DFT results

Task: estimate the DFT-PBEsol result for silver gallium diselenide in Aem2.
Answer: V/N 24.5 Å^3/atom
Measurements on AgGaSe2 (I-42d) find a volume of 24.26 Å³/atom (diffraction).